First-principles data

| Crystal | Symmetry | System | Method | Remark | Result | lab value |
|---|---|---|---|---|---|---|
| Pd3CuSn2 | Immm, no. 71 | - | PET-OMAD-S (machine-learned potential) | - | lowest optical phonon at the zone centre (negative if imaginary) 48.76 cm⁻¹ | - |
| Ti4CN3 | P4/mmm, no. 123 | +1% [001] uniaxial strain | PET-OMAD-S (machine-learned potential) | - | energy relative to the unstrained cell 1.517 meV/atom; uniaxial stress, positive in tension 5.000 GPa | - |
| LuGa3O6 | Cm, no. 8 | - | MACE-MPA-0+D3(BJ) (machine-learned potential) | - | shear modulus (Hill average) 56.77 GPa; Young's modulus (Hill average) 149.7 GPa; Poisson's ratio (Hill average) 0.319; longitudinal speed of sound in a polycrystal 5.620 km/s; transverse speed of sound in a polycrystal 2.898 km/s; elastic Debye temperature 424.4 K | - |
| Al2NP | P-6m2, no. 187 | - | rev-vdW-DF2 | - | volume 20.3 Å³ per atom | - |
| beta-bismuth monoiodide | - | +2.4% (100) biaxial strain | r2SCAN+D3(BJ) | doubtful | hole mass (harmonic mean over directions) 0.402 m_e | - |
| W2PtSi3 | Cm, no. 8 | - | GGA-PBEsol | - | formation energy -0.20 eV per atom | - |
| Na2TaNbO6 | P4/mmm, no. 123 | - | r²SCAN | doubtful | hole mass (harmonic mean over directions) 1.602 m_e | - |
| LuRhCo | Imma | +3% biaxial strain in the (001) plane | GGA-PBE | - | density of states within about 0.2 eV of the Fermi level 0.999 states/eV per atom; spin polarisation near the Fermi level -37.18 %; largest spin moment on one atom 1.355 μB | - |
| Li4SnO4 | P-1, no. 2 | - | SCAN | - | calculated smallest direct gap 3.092 eV | - |
| HfTiO4 (hafnium titanate) | P4/mmm, no. 123 | - | HSE03 | - | calculated band gap 2.41 eV | HfTiO4 (orthorhombic, Pbcn): optical gap 3.42 eV (film, annealed, indirect allowed transition, XPS Hf:Ti 0.38:0.62, optical absorption) |
| WMoS2Se2 | P3m1, no. 156 | - | LDA | - | calculated smallest direct gap 1.528 eV | WMoS2Se2 (alloy, P63/mmc): optical gap 1.74 eV (nanostructure, UV-Vis absorbance) |
| PbZnSe2 | P3m1, no. 156 | - | rev-vdW-DF2 | - | calculated band gap 0.54 eV | - |